When MoBr3 (Pmmn) is measured, the volume is 28.53 Å³/atom (diffraction). We ran r2SCAN+D3 on molybdenum(III) bromide (Pmmn) and found that its volume is 29.0 Å³ per atom.